* ZnFeCrO4 spinel (space group Imma, no. 74): r2SCAN+U B_0 191 GPa
* monoclinic CuS2 (space group C2/m, no. 12): r2SCAN meta-GGA B_0 80 GPa; vs measured: CuS2 (Pa-3): bulk modulus 99 GPa (powder, synchrotron X-ray diffraction in a diamond anvil cell to 29.6 GPa)
* Lu2Si2O7 (space group C2/m): r2SCAN meta-GGA B_0 160 GPa
* tetragonal Cs2TlGaO4 (space group I-4, no. 82): r2SCAN meta-GGA B_0 55 GPa
* orthorhombic Cr2WO6 (space group Pbcn, no. 60): r2SCAN+U B_0 191 GPa
* Ta2O3 (space group R-3): r2SCAN meta-GGA B_0 164 GPa
* chalcopyrite AgInS2 (space group I-42d): r2SCAN meta-GGA B_0 59 GPa; vs measured: bulk modulus 54.1 GPa (chalcopyrite)
* HfFe3As4 (space group Pm): r2SCAN meta-GGA B_0 80 GPa
* cubic LiGaSn7 (space group P-43m, no. 215): r2SCAN+rVV10 B_0 46 GPa
* cubic NbSn (space group P2_13, no. 198): r2SCAN meta-GGA B_0 141 GPa
* rhombohedral Y2Co3Ni (space group R-3m, no. 166): r2SCAN meta-GGA B_0 112 GPa
* rhombohedral Bi2NiMnO6 (space group R3, no. 146): r2SCAN+U B_0 128 GPa
* antiperovskite Rb3AuO: r2SCAN meta-GGA B_0 18 GPa
* In4Bi3Sb (space group I-42m): r2SCAN+rVV10 B_0 40 GPa
* monoclinic NbVS6 (space group Pm, no. 6): r2SCAN+rVV10 B_0 45 GPa
* hexagonal RbZnSb (space group P6_3/mmc, no. 194): r2SCAN+rVV10 B_0 30 GPa